{"compound": "C15 HoIr₂", "expt.": "volume 17.60 Å³/atom (diffraction)", "method": "DFT-LDA", "mean atomic volume [Å³/atom]": 17}